Calculated properties

[r²SCAN] Ho3GaS6 in Cmc2_1: volume = 22.5 Å³ per atom
[r2SCAN+U] Dy2CrSbO7 in Imma (remark: 4f moments left out; the magnetic order is undecided): net magnetic moment = 0.27 μB per atom
[r²SCAN] thortveitite-type Cd2V2O7: density = 4.71 g/cm³, energy above competing phases = -41 meV/atom, cohesive energy = 5.02 eV/atom
[r²SCAN] Ti5NbAl3 in P6_3/mmc: net magnetic moment = 0.13 μB per atom
[r²SCAN] AlPO4 in I-4: volume = 15.4 Å³ per atom [lab value: volume 12.94 Å³/atom (diffraction)]
[r2SCAN+U] V2F5 in C2/c: largest atomic moment = 2.19 μB, magnetisation = 0.66 T, lead of parallel spins over the best other order = 3 meV per magnetic atom
[r2SCAN+rVV10] AgAuCl2 in P4122: net magnetic moment = 0.00 μB per atom
[r²SCAN] Na2Mo6O17 in Immm: volume = 12.4 Å³ per atom
[r2SCAN+rVV10] K2CaZrSe4 in C2/c: formation energy = -1.80 eV per atom
[r²SCAN] SmB3O6 in C2 (remark: 4f moments left out): net magnetic moment = 0.00 μB per atom
[DD-r2SCANH with spin-orbit coupling] CsWOF5 in Cm: calculated band gap = 8.85 eV
[GGA-PBE] MnPtF8 in Imm2: volume = 13.1 Å³ per atom
[r2SCAN+D4] SiH3I in P2_1/c: density = 2.67 g/cm³
[r2SCAN+rVV10] RbOH·3H2O in Amm2: volume = 9.7 Å³ per atom
[r²SCAN] CsTlHfF6 in P3m1: formation energy = -3.44 eV per atom
[r²SCAN] Rb2Mn3S4 in Ibam: density = 3.47 g/cm³, energy above competing phases = -75 meV/atom, cohesive energy = 3.87 eV/atom [lab value: density 3.37 g/cm³ (orthorhombic, Cs2Mn3S4 type, single crystal, pycnometry)]